Computed values

Cs₂V₂Bi₂O₇ in #44
functional: r2SCAN
net magnetic moment: 0.31 μB/atom

Sc₂TeSe in #166, fixed Bi₂TeSe cell
functional: PBEsol
remark: doubtful
mean Fermi velocity: 2.356 10⁵ m/s

Cs₂Zn₃N₂Te in #191
functional: AM05
formation energy: -0.18 eV/atom

Ta₂NbCN₂ in #187
functional: PET-OMat-S (machine-learned potential)
lowest optical phonon at the zone centre (negative if imaginary): 115.2 cm⁻¹

AlNbAs2Br2, sheet, -1.6% biaxial strain in its plane
functional: PBE
calculated smallest direct gap: 0.685 eV

Li₂CoCl₄ in #65, ε_biax = -4.5% in the (001) plane, all other strains zero
functional: PBE
remark: doubtful
mean electron effective mass: 5.85 m_e

LaY₄N₅ in #166, +1% biaxial strain parallel to (0001)
functional: PET-MAD-S 1.6 (machine-learned potential)
energy relative to the unstrained cell: 3.087 meV/atom
mean in-plane stress, positive in tension: 3.171 GPa

W₂MoS₄Se₂, 2D slab
functional: r2SCAN
remark: doubtful
ionization energy: 5.99 eV

TaNb₃As₂N₂ in #25
functional: r2SCAN
formation energy: -0.72 eV/atom

HfVW₂Si₄ in #25, fixed HfTiW₂Si₄ cell
functional: SCAN
density of states within about 0.2 eV of the Fermi level: 0.530 states/eV per atom

CsCl-type LaHg in Pm-3m, +3% biaxial strain in the (001) plane, other dimensions held
functional: CHGNet 0.3.0 (machine-learned potential)
remark: without LO-TO splitting
highest zone-center phonon frequency: 47 cm-1

Cd₂STe in #156, P3m1 configuration, 38% heteroatomic pairs
functional: PBEsol
calculated band gap: 0.00 eV

BeIBr in Ima2, -3.6% biaxial strain in the (001) plane, other dimensions held
functional: HSE06@PBE
calculated band gap: 5.22 eV

CoCu in #156, -1.5% biaxial strain parallel to (0001)
functional: optB88-vdW
volume: 11.1 Å³/atom

RbFeTe2 in C2/c
functional: PBE
largest spin moment on one atom: 2.931 μB

Ni₃Cu₃Sn₂ in #38, ε_biax = +1.5% in the (001) plane, all other strains zero
functional: optB88-vdW
density of states within about 0.2 eV of the Fermi level: 0.532 states/eV per atom

ScGaN2 in P3m1
functional: PBE
shear modulus (Hill average): 58.48 GPa
Young's modulus (Hill average): 154.7 GPa
elastic constant C11: 242.8 GPa
elastic constant C12: 106.3 GPa
elastic constant C13: 105.5 GPa

tetragonal cesium superoxide, P = 2 GPa
functional: PBEsol
volume: 20.6 Å³/atom
experiment: CsO2 (I4/mmm) at ambient pressure: volume 24.55 Å³/atom (diffraction)

La₂CuMn₃Ge₄ in #115
functional: PBE
lattice constant a: 4.221 Å
lattice constant c: 10.64 Å

TiSiO4 in P-3m1
functional: PET-OMAD-S (machine-learned potential)
volume: 20.2 Å³/atom

Ti₂VCN₂ in #5, atomic ordering with C2 symmetry
functional: PBE
formation energy: -1.33 eV/atom

Zr₂CoSi₂ in #12
functional: PBE
largest spin moment on one atom: 0.000 μB

Si₅Ge₃ in #215, -1.2% biaxial strain parallel to (111)
functional: PBE
hole mass (harmonic mean over directions): 0.173 m_e
energy relative to the unstrained cell: 3.738 meV/atom
mean in-plane stress, positive in tension: -2.374 GPa

lanthanum lutetium oxide in #12
functional: MACE-MPA-0 (machine-learned potential)
volume: 14.8 Å³/atom